Calculated properties

GeSi<sub>3</sub> (I-42d), uniaxial [100] strain of -1.5% / LDA / volume: 20.2 A^3/atom
LiCu<sub>3</sub>TiTe<sub>4</sub> (P-43m) / r2SCAN / volume: 25.1 A^3/atom
Hg<sub>4</sub>Se<sub>2</sub>STe (Pm) / Stillinger-Weber (force field) / volume: 28.6 A^3/atom
CdBe3S3Se (Pmm2), +3% uniaxial strain along [100] / HSE06 / volume: 17.7 A^3/atom
LaPtI (P-3m1), +1.5% (0001) biaxial strain / rVV10 / volume: 33.6 A^3/atom
NiGaO<sub>3</sub> (P6<sub>3</sub>/mmc), +0.5% (11-20) biaxial strain / HSEsol / volume: 9.5 A^3/atom
Ru2Pt (P-6m2) / HSE06 / volume: 13.9 A^3/atom
HfSe<sub>3</sub> (P2<sub>1</sub>/m), uniaxial [010] strain of -0.75% / r²SCAN+D3(BJ) / volume: 23.5 A^3/atom
InAl<sub>7</sub>N<sub>5</sub>AsP<sub>2</sub> (Pm) / PBEsol / volume: 14.4 A^3/atom
NaYO<sub>2</sub> (P6<sub>3</sub>/mmc), uniaxial [11-20] strain of +1% / r2SCAN / volume: 14.1 A^3/atom; vs lab value: unstrained NaYO2 (C2/c): volume 13.62 Å³/atom (diffraction)
TaC (P-62m) / r2SCAN / volume: 12.1 A^3/atom; vs lab value: TaC (Fm-3m): volume 11.04 Å³/atom (diffraction)
MgHgS<sub>2</sub> (P-4m2), at 1 GPa / PET-OMat-S (machine-learned potential) / volume: 24.5 A^3/atom
SrCaSn<sub>2</sub>TeS<sub>3</sub> (Pm) / vdW-DF2 / volume: 30.9 A^3/atom
CaLaCuGa (F-43m) / LDA / volume: 22.6 A^3/atom
IrPt3 (Pmmm) / PET-OMAD-S (machine-learned potential) / volume: 14.8 A^3/atom
PbSiTe3 (P-31m) / LDA / volume: 30.3 A^3/atom
RbKPdBr<sub>4</sub> (Pmmm) / PET-MAD-S 1.6 (machine-learned potential) / volume: 35.8 A^3/atom
Li2CdI4 (Cmmm) / r2SCAN / volume: 31.8 A^3/atom
MgHfZnGa (Pmmm) / r2SCAN / volume: 17.3 A^3/atom
AuCd<sub>5</sub> (P-62m) / vdW-DF-C09 / volume: 19.0 A^3/atom
GaS (Pnnm) / r2SCAN / volume: 22.8 A^3/atom; vs lab value: GaS (P63/mmc): volume 21.57 Å³/atom (diffraction)
Ge2Sn5Si (Cmm2), +3% biaxial strain in the (001) plane / r2SCAN / volume: 32.6 A^3/atom
MgSbS<sub>2</sub>I (C2/m) / vdW-DF / volume: 27.9 A^3/atom
AgTeF<sub>6</sub> (Fm-3m) / optB88-vdW / volume: 20.3 A^3/atom